Computed values

DFT-PBEsol run on Co6Pd in C2/m, +2.4% biaxial strain in the (001) plane finished: lattice constant a = 8.101 Å, lattice constant b = 3.618 Å, lattice constant c = 5.439 Å, density = 9.654 g/cm³, mean distance to the nearest neighbour = 2.408 Å, shortest distance from Pd to its first shell of neighbours = 2.529 Å
PBE+D3(BJ) run on red mercuric iodide finished: lattice constant a = 4.411 Å, lattice constant c = 12.35 Å, density = 6.283 g/cm³, mean distance to the nearest neighbour = 2.834 Å, shortest distance from I to its first shell of neighbours = 2.834 Å, longest distance from I to its first shell of neighbours = 2.834 Å [expt.: a = 4.361, c = 12.45 Å (diffraction), density = 6.364 g/cm³ (tetragonal, X-ray density)]